Computed values

Li2TlGaSe4 in I-42m, tetragonal; HSE06 hybrid DFT; volume: 25 Å³ per atom
Sc3InAl2N6 in Amm2, orthorhombic, [010] axis strained uniaxially by +1.2%; PET-OMAD-S (machine-learned potential); volume: 11 Å³ per atom
Nb2Mo5W5 in P2/c, +1% biaxial strain in the (001) plane; DFT (PBEsol); density of states within about 0.4 eV of the Fermi level: 0.502 states/eV per atom; energy relative to the unstrained cell: 5.132 meV/atom; mean in-plane stress, positive in tension: 5.209 GPa
CsNpAgS3 in Cmcm, orthorhombic, +2.4% equibiaxial strain in (001); PET-OMat-S (machine-learned potential); volume: 29 Å³ per atom [lab value: unstrained CsNpAgS3 (Cmcm): volume = 26.86 Å³/atom (100 K, diffraction)]
AlSe (aluminium monoselenide) in Pnnm, orthorhombic; WC; theoretical band gap: 1.5 eV
Zn4Sn2S3Se3 in Cm, monoclinic; GW (G0W0@PBEsol); theoretical smallest direct gap: 1.996 eV
C12H12O4 in C2/m, monoclinic, 3 GPa; DD-r2SCANH; theoretical smallest direct gap: 7.500 eV
Y4AuHg in P4/mmm; WC (remark: doubtful: it includes the strain energy of another functional's geometry); formation energy: -0.5 eV per atom